Computed values

## chalcopyrite copper aluminum disulfide
rev-vdW-DF2 results
lattice constant a: 5.311 Å
lattice constant c: 10.514 Å
measured: a = 5.323, c = 10.44 Å (chalcopyrite, 298 K)

## half-Heusler IrMnSn
RPBE results
lattice constant a: 6.199 Å
measured: a = 6.182 Å (diffraction)

## monticellite (calcium magnesium orthosilicate)
rev-vdW-DF2 results
lattice constant a: 11.100 Å
lattice constant b: 6.381 Å
lattice constant c: 4.843 Å
measured: a = 11.11, b = 6.389, c = 4.828 Å (diffraction, on the paper's own axes)

## Heusler Mn2VAl (Fm-3m)
optB86b-vdW results
lattice constant a: 5.772 Å
measured: a = 5.897 Å (L2_1)

## Ag2I4MoO14 (#15)
vdW-DF3-opt2 results
lattice constant a: 12.315 Å
lattice constant b: 5.669 Å
lattice constant c: 17.378 Å
cell angle β: 98.83 degrees

## spinel CdCr2Se4 (Fd-3m)
PBE+U results
lattice constant a: 10.949 Å
measured: a = 10.755 Å (spinel)

## antifluorite potassium sulfide
PBE results
lattice constant a: 7.458 Å
measured: a = 7.406 Å (anti-fluorite, 298 K)

## Au2Ti (#139)
r2SCAN results
lattice constant a: 3.441 Å
lattice constant c: 8.604 Å
measured: a = 3.419, c = 8.514 Å (C11b)

## Cr3Si (trichromium silicide) (#223)
vdW-DF-cx results
lattice constant a: 4.475 Å
measured: a = 4.55 Å (Cr3Si type (A15))

## Ge3Lu5 (#193)
r2SCAN results
lattice constant a: 8.279 Å
lattice constant c: 6.233 Å
measured: a = 8.24, c = 6.17 Å (hexagonal)

## γ'-molybdenum monocarbide
HSE06+D3 results
lattice constant a: 2.974 Å
lattice constant c: 10.409 Å
measured: a = 2.932, c = 10.97 Å (γ', TiP type, probably stabilised by oxygen or other impurities)

## EuSe2 (I4/mcm)
HSE06 results
lattice constant a: 6.403 Å
lattice constant c: 7.902 Å
measured: a = 6.396, c = 7.859 Å (tetragonal, single crystal, 273 K, single-crystal X-ray diffraction)

## α-Hg3K2S8Sn2
vdW-DF-cx results
lattice constant a: 19.601 Å
lattice constant b: 9.957 Å
lattice constant c: 8.334 Å
measured: a = 19.563, b = 9.853, c = 8.467 Å (293 K, diffraction, on the paper's own axes)

## L10 iron platinum
BEEF-vdW results
lattice constant a: 2.754 Å
lattice constant c: 3.776 Å
measured: a = 2.724, c = 3.72 Å (diffraction)

## AlN3Ti4 (#194)
revPBE results
lattice constant a: 3.007 Å
lattice constant c: 23.588 Å
measured: a = 2.99, c = 23.37 Å

## KH (Fm-3m)
revPBE+D3 results
lattice constant a: 5.614 Å
measured: a = 5.71 Å (rock salt)